DFT results

Compound; Symmetry; Case; Method; Remark; Result; observed
calcium cadmium zinc sulfide CaCdZn6S8; P-42m; -; rSCAN; -; theoretical minimum direct band gap 2.438 eV; -
CuNi3Zn4 intermetallic; I4/mmm; -; r2SCAN meta-GGA; -; theoretical band gap 0.00 eV; -
MgZnO2; R-3m; +2.25% biaxial strain in the (0001) plane; rigid-ion Morse (force field); -; average volume per atom 9.6 Å³ per atom; -
anatase TiO2; I41/amd; -3% biaxial strain in the (110) plane; PET-OMat-S (machine-learned potential); without LO-TO splitting; highest phonon wavenumber at q = 0 (without LO–TO splitting) 628 cm⁻¹; unstrained TiO2 (anatase, I41/amd): highest zone-centre phonon 639 cm⁻¹ (powder, Raman)